[GGA-PBE] AlGe2TaO6 [Fm-3m, No. 225]: me* = 0.28 m0
[SCAN] Pb2GaNbO6 [P4/mmm, No. 123]: computed lowest direct bandgap = 1.547 eV
[r2SCAN meta-GGA] TaPt2Si3 [Pmc2_1, No. 26]: density = 11.88 g cm⁻³, mean distance to the closest neighbouring atom = 2.456 Å, a-axis length = 3.564 Å, length of lattice vector b = 9.337 Å, cell parameter along the c axis = 5.508 Å, average distance from the Ta site to its 10 nearest neighbors = 2.721 Å
[r2SCAN meta-GGA] Mn2PtNi5 [P4/mmm]: N(E) within ~0.2 eV of EF = 0.471 states/eV per atom, spin polarization P close to the Fermi level = -19.46 %, largest local magnetic moment (spin contribution) = 3.646 Bohr magnetons
[SevenNet-l3i5 (machine-learned potential)] Mg4SnGeSi2O12 [P1], +2% biaxial strain in the (100) plane: V/N = 13 Å³ per atom
[GGA-PBE] L10 MnGa [P4/mmm]: magnetic moment = 1.2 μB per atom
[GGA-PBE] Co2HfWO8 [Amm2] (remark: not the ground state; doubtful: the gap is so narrow that the bands may be inverted): me* = 1.67 m0
[GGA-PBE] BP [P6_3mc, No. 186], at 10 GPa (remark: without LO-TO splitting): highest optical phonon frequency at Γ = 842 cm^-1 [experiment: BP (zinc blende, F-43m) at ambient pressure: highest zone-centre phonon 794 cm⁻¹ (300 K, Raman scattering)]
[MACE-MPA-0 (machine-learned potential)] ordered Sn0.5Ge0.5S [R-3m, No. 166]: elastic tensor component C44 = 41.22 GPa, ν (Hill average) = 0.325, longitudinal sound speed in the polycrystalline material = 4.603 km/s, isotropic aggregate VS = 2.345 km/s, Debye temperature from elastic constants = 276.8 K
[DFT-LDA] HfVN2 [P-6m2] (remark: doubtful): mean Fermi speed = 3.416 10⁵ m/s
[r2SCAN meta-GGA] InAgTe2 [P-42_1m, No. 113]: V/N = 29 Å³ per atom [experiment: InAgTe2 (I-42d): volume 33.02 Å³/atom (diffraction)]
[WC] In2GaSb3 [P3m1, No. 156], +4.5% biaxial strain in the (10-10) plane, other dimensions held: N(E) within ~0.2 eV of EF = 0.050 states/eV per atom